First-principles data

compound & symmetry & case & experimental value & method & remark & highest phonon wavenumber at q = 0 (without LO–TO splitting) [cm-1] \\
\hline
TaTiFe$_4$ & F$\bar{4}$3m & at the lattice parameters of HfTiFe$_4$ & - & SevenNet-0 (machine-learned potential) & without LO-TO splitting & 296 \\
Hf$_4$SiC$_2$As & P$\bar{6}$m2 & - & - & PBEsol & without LO-TO splitting & 573 \\
Nb$_2$PtSi$_2$ & Immm & - & - & HSE06 & without LO-TO splitting & 518 \\
Co$_2$Si & Fm$\bar{3}$m & -2% isotropic strain within the (001) plane & - & PET-OMat-S (machine-learned potential) & without LO-TO splitting & 437 \\
YNiAgZn & R3m & - & - & SevenNet-l3i5 (machine-learned potential) & without LO-TO splitting & 189 \\
BeHg$_3$Te$_4$ & P3m1 & - & - & SevenNet-0 (machine-learned potential) & without LO-TO splitting & 449 \\
Na$_2$Ga$_2$OSe$_3$ & C2 & - & - & r²SCAN+D4 & without LO-TO splitting & 626 \\
rhombohedral As & - & under uniaxial strain of -3% in the [11$\bar{2}$0] direction, other dimensions fixed & As (R-3m): highest zone-centre phonon 256 cm⁻¹ (at room temperature, by Raman spectroscopy, on a single crystal) & rVV10 & without LO-TO splitting & 253 \\
CsNaTeBr$_4$Cl$_2$ & C2 & - & - & HSE12 & without LO-TO splitting & 259 \\
HfZrNb$_2$Ge$_2$ & I4mm & - & - & r2SCAN & without LO-TO splitting & 290 \\
paratellurite (TeO$_2$) & - & -3% biaxial (110) strain at constant perpendicular cell length & TeO2 (P41212): highest zone-centre phonon 786 cm⁻¹ (at 85 K, by Raman scattering, on a single crystal) & r2SCAN & without LO-TO splitting & 778 \\
YLuNb$_2$O$_8$ & Cm & - & - & HSE06 & without LO-TO splitting & 875 \\
Sb$_2$S$_2$Te & R$\bar{3}$m & - & - & rev-vdW-DF2 & without LO-TO splitting & 247 \\
HfMo$_4$Se$_{10}$ & P$\bar{3}$m1 & - & - & rVV10 & without LO-TO splitting & 276 \\
ScLiGaAl & Pmmm & - & - & SevenNet-l3i5 (machine-learned potential) & doubtful: it relaxed to a cell whose proportions differ from the given one's by over 8%; without LO-TO splitting & 381 \\
Heusler Co$_2$MnSb & Fm$\bar{3}$m & at a pressure of 1.5 GPa & - & HSE06 & without LO-TO splitting & 241 \\